Simulation summary

orthorhombic W2MoSi6 [C222] (under uniaxial strain of -1.5% in the [001] direction) was studied in optB88-vdW, where its volume equals 13.7 Å³ per atom.
monoclinic ScIn2AlO6 [Cm] was studied in LDA, where its volume equals 11.4 Å³ per atom.
Within PBEsol, SiGeO4 [P21] is found to have a volume of 15.6 Å³ per atom.
orthorhombic ordered Ta0.5Nb0.5P [Imm2] (ε = +1% along [010], all other strain components zero) was studied in PBEsol, where its lowest optical phonon at the zone centre (negative if imaginary) equals 159.9 cm⁻¹.
trigonal MgGeNBi [P3m1] was studied in PBE, where its lowest optical phonon at the zone centre (negative if imaginary) equals 88.96 cm⁻¹.
trigonal TaNbC [P-3m1] was studied in PBE (remark: doubtful), where its shear modulus (Hill average) equals 100.2 GPa, its Young's modulus (Hill average) equals 263.9 GPa, its elastic constant C11 equals 412.2 GPa, its elastic constant C12 equals 162.5 GPa, its elastic constant C13 equals 141.9 GPa and its elastic constant C33 equals 440.2 GPa.
Within PBE+D4, Cd5ZnS3Se3 [P3m1] (-0.5% biaxial strain in the (0001) plane) is found to have a computed band gap of 0.61 eV.
A sheet of MoS2 (+0.8% uniaxial strain in its plane, at right angles to a shortest lattice vector) was studied in non-SCC DFTB+LJ (tight binding), where its computed smallest direct gap equals 1.595 eV.
Within rigid-ion Morse (force field), CaZn2O3 [C2] is found to have a shear modulus (Hill average) of 21.34 GPa and a Young's modulus (Hill average) of 60.33 GPa.
tetragonal ScPb2SbO6 [P4/mmm] (P4/mmm site ordering, fraction of unlike pairs = 67%) was studied in r²SCAN, where its density equals 8.404 g/cm³ and its mean distance to the nearest neighbour equals 2.157 Å.
SnSi2 [Fm-3m] was studied in PBE (remark: doubtful: it includes the strain energy of another functional's geometry), where its energy of formation equals 0.76 eV per atom.
Experiment gives CuInSSe (I-42d) a band gap of 1.25 eV (powder, diffuse reflectance). Within HSE06, monoclinic CuInSSe [Cc] is found to have a computed band gap of 1.03 eV.